ordered PtIn$_{1.5}$Al$_{0.5}$ [Cmmm], -1.5% biaxial strain parallel to (001) by GGA-PBEsol => atomic volume 20.2 Å³/atom
K$_4$InTaCl$_{12}$ [R$\bar{3}$m] by GGA-PBEsol => atomic volume 28.0 Å³/atom
ZrTi$_2$SSe$_5$ [P3m1] by PBE+D3(BJ) => atomic volume 21.3 Å³/atom
InGa$_2$B$_2$N$_5$ [I$\bar{4}$m2] by GGA-PBEsol => atomic volume 9.6 Å³/atom
B1 lithium bromide by PET-OMAD-S (machine-learned potential) => atomic volume 19.8 Å³/atom; vs experimental value: volume 20.81 Å³/atom (diffraction)
GaAlO$_3$ [R3c], uniaxial strain ∥ [0001]: +1.6% by MACE-MPA-0 (machine-learned potential) => atomic volume 9.4 Å³/atom
Mg$_3$PH$_3$ [Pm$\bar{3}$m] by DFT-LDA => atomic volume 15.4 Å³/atom
HfGeTi$_2$O$_8$ [P2] by GGA-PBEsol => atomic volume 11.8 Å³/atom
CoNbSe$_4$ [P$\bar{6}$m2], -1% biaxial strain parallel to (0001) by vdW-DF-C09 => atomic volume 19.2 Å³/atom
GdScTe2 [R-3m], +1.6% uniaxial strain along [1-100] by PET-OMat-S (machine-learned potential) => atomic volume 28.1 Å³/atom
ZrNbCSi [R3m] by SevenNet-l3i5 (machine-learned potential) => atomic volume 15.1 Å³/atom
WTiS$_2$Se$_2$ [P3m1], pressure: 1.5 GPa by rev-vdW-DF2 => atomic volume 19.0 Å³/atom
ZnGeN2 [R3m] by GGA-PBEsol => atomic volume 11.5 Å³/atom; vs experimental value: ZnGeN2 (Pna21): volume 11.40 Å³/atom (diffraction)
Ba$_2$TiPbO$_6$ [Amm2] by r²SCAN => atomic volume 14.6 Å³/atom
ordered Sn$_{0.5}$Si$_{0.5}$O$_2$ [P2], uniaxial strain ∥ [010]: +1% by PET-OMat-S (machine-learned potential) => atomic volume 14.8 Å³/atom
Ge$_2$HfN$_4$ [P2$_1$/m] by PET-MAD-S 1.6 (machine-learned potential) => atomic volume 13.6 Å³/atom
VPt$_3$BSi$_3$ [P6$_3$/m] by GGA-PBE => atomic volume 14.1 Å³/atom
Ni4B3 [C2/c], -2% biaxial strain in the (100) plane by GGA-PBE => atomic volume 8.3 Å³/atom; vs experimental value: unstrained Ni4B3 (C2/c): volume 8.52 Å³/atom (diffraction)
Cs$_2$HgF$_4$ [I4/mmm], -3% biaxial strain parallel to (001) by PBE+D3(BJ) => atomic volume 21.6 Å³/atom
ordered ZrSi$_{0.5}$Ge$_{0.5}$ [Pmn2$_1$], -1% biaxial strain parallel to (001) by PET-OMat-S (machine-learned potential) => atomic volume 18.1 Å³/atom
Ba$_4$Sb$_3$ [I$\bar{4}$3d] by GGA-PBEsol => atomic volume 39.8 Å³/atom
InAuSb$_2$ [P$\bar{4}$m2] by PET-MAD-S 1.6 (machine-learned potential) (remark: doubtful: it relaxed to a cell whose proportions differ from the given one's by over 8%) => atomic volume 31.8 Å³/atom
ordered Ta$_{0.5}$Nb$_{0.5}$Si$_{0.5}$Ge$_{0.5}$ [Pmm2] by CHGNet 0.3.0 (machine-learned potential) (remark: doubtful: it relaxed to a cell whose proportions differ from the given one's by over 8%) => atomic volume 16.8 Å³/atom
MgZrO3 [Pm-3m] by PET-OMat-S (machine-learned potential) => atomic volume 13.8 Å³/atom